Simulation summary

crystal; symmetry; functional; remark; volume [Å³ per atom]; measured
CIn2N3Zr2; P4/mmm, tetragonal; PBEsol; -; 13; -
In2GaSb3; P3m1; PBEsol; -; 33; -
Ga3SbS4; I4/mmm; PBEsol; -; 19; -
PtRu2; C2/m, monoclinic; PBEsol; -; 14; -
CoMnNi2; Pmmm, orthorhombic; LDA; not the ground state; 10; -
BaCaNb2O6; P4mm, tetragonal; PBEsol; -; 13; -
AlInNSb; P3m1, trigonal; MACE-MPA-0 (machine-learned potential); -; 22; -
SSeTe2Zn4; P3m1, trigonal; Stillinger-Weber (force field); -; 25; -
Co3Al4; C2/m; MEAM (force field); doubtful: it relaxed to a cell whose proportions differ from the given one's by over 8%; 14; -
NaO2; Pnnm; PBEsol; -; 12; volume = 13.53 Å³/atom (diffraction)
Bi2S3Y4; P-6m2, hexagonal; PET-OMat-S (machine-learned potential); -; 29; -
Zn2SnGeO6; C2/m; LDA; -; 11; -
Al5GaN3P3; P1, triclinic; LDA; -; 15; -
KRbS3; Cmc21, orthorhombic; optB88-vdW; -; 28; -
H6OsSr2; Fm-3m, cubic; MACE-MPA-0+D3(BJ) (machine-learned potential); -; 12; -
InSbTe3; R3m; PBE+D3(BJ); -; 31; -
As4CdSY4; R3m, rhombohedral; PET-MAD-S 1.6 (machine-learned potential); -; 32; -
ordered Sc0.6Al0.4N; I4/mmm, tetragonal; PBEsol; -; 10; -
CdO; Fm-3m; PBE+D3(BJ); -; 13; volume = 12.94 Å³/atom (diffraction)
NaCl-type neodymium monoxide; -; SevenNet-l3i5 (machine-learned potential); -; 16; -
α-cesium lead bromide; -; PBE; -; 43; volume = 40.45 Å³/atom (diffraction)
Y2O3; Pbcn; r²SCAN+D3(BJ); -; 14; Y2O3 (Ia-3): volume = 14.87 Å³/atom (diffraction)
BiCe2O2; I4/mmm, tetragonal; SevenNet-0 (machine-learned potential); -; 21; volume = 22.35 Å³/atom (diffraction)
Rb2PtI6; Fm-3m; SevenNet-0+D3(BJ) (machine-learned potential); -; 38; volume = 39.20 Å³/atom (diffraction)